Compound & Symmetry & experiment & Method & Result \\
\hline
Bi1 Na2 S4 Y1 & C2 & - & HSE06 & theoretical direct band gap 1.58 eV \\
Ba3 Hf2 O9 Pb1 & P-3m1 & - & r²SCANh & theoretical direct band gap 4.67 eV; theoretical Eg^SOC 4.46 eV; density ρ 8.37 g/cm^3; ΔE vs. competing phases 0 meV/atom \\
half-Heusler HfPtPb & - & - & HSE06 & theoretical direct band gap 1.54 eV \\
Ag1 As1 S4 Si1 & P21 & - & HSE06 & theoretical direct band gap 2.88 eV \\
Bi1 O4 Rb3 & P2/c & - & HSE06 & theoretical direct band gap 2.47 eV \\
Hg3 Rb2 Te4 & P42/mcm & - & HSE06 & theoretical direct band gap 0.91 eV \\
gold(III) oxide & Fdd2 & - & r²SCAN+rVV10 & theoretical direct band gap 1.61 eV \\
Ba2 S3 Zn1 & Pnma & band gap = 3.18 eV (powder, optical absorption spectrum), density = 4.5 g/cm³ (orthorhombic, experimental) & r²SCANh & theoretical direct band gap 2.95 eV; density ρ 4.49 g/cm^3 \\
Br7 Cu1 Li1 Nb1 & C2/m & - & HSE06 & theoretical direct band gap 1.20 eV \\
NaMnF4 & C2/c & - & r²SCAN+U+rVV10 & theoretical direct band gap 3.02 eV \\
K2MgH4 & I4/mmm & - & HSE06 & theoretical direct band gap 4.91 eV; density ρ 1.61 g/cm^3; ΔE vs. competing phases -6 meV/atom \\
La2MgBe2O6 & R-3m & - & HSE06 & theoretical direct band gap 4.82 eV \\
Ba2Mn2Sb2O & P63/mmc & - & PBE & theoretical direct band gap 0.95 eV \\
silver tetrachloroaurate & C2/c & - & HSE06 & theoretical direct band gap 2.13 eV \\
Fe3O2F5 & Cc & - & r²SCAN+U & theoretical direct band gap 2.30 eV \\
Ac1 Fe1 Mn1 O6 Sr1 & P63/mmc & - & r²SCAN+U & theoretical direct band gap 2.48 eV \\
Bi2 Cl7 K1 & P1 & - & HSE06 & theoretical direct band gap 3.86 eV \\
Pb1 S3 Zr1 & Pnma & - & PBE & theoretical direct band gap 1.35 eV \\
PbS & R3 & PbS (rocksalt, Fm-3m): smallest direct gap = 0.41 eV (300 K, direct) & HSE06 & theoretical direct band gap 2.02 eV \\
F7 Mn2 W1 & P-1 & - & r²SCAN+U & theoretical direct band gap 3.06 eV \\
lanthanum oxybromide & P4/nmm & optical gap = 5.35 eV (powder, diffuse reflectance edge), density = 6.11 g/cm³ (PbFCl type, X-ray density from lattice constants, X-ray diffraction) & HSEsol & theoretical direct band gap 5.08 eV; density ρ 6.25 g/cm^3 \\
FeTiF7 & Imma & - & r²SCAN+U & theoretical direct band gap 3.84 eV \\
Ba1 N4 Na2 Si2 & C2 & - & HSE06 & theoretical direct band gap 3.21 eV; density ρ 3.55 g/cm^3; ΔE vs. competing phases 41 meV/atom \\
CsFeSiO4 & P63 & - & r²SCAN+U & theoretical direct band gap 3.41 eV \\